{"formula": "Mg2CdZn2S5", "sg": "I-4m2", "xc": "SevenNet-0 (machine-learned potential)", "atomic volume [A^3/atom]": 22.5}
{"formula": "TaNbW2Co8", "sg": "P3m1", "xc": "HISS+SOC", "atomic volume [A^3/atom]": 11.9}
{"formula": "monoclinic AgCdGaTe3", "sg": "Cm, #8", "case": "Cm order with 57% unlike pairs", "xc": "HSE06", "atomic volume [A^3/atom]": 32.4}
{"formula": "C22H12N2O2S", "sg": "P-1", "case": "at 3 GPa", "xc": "r2SCAN+D3(BJ)", "atomic volume [A^3/atom]": 8.6, "experiment": "C22H12N2O2S (P-1) at ambient pressure: volume 10.21 Å³/atom (173 K, diffraction)"}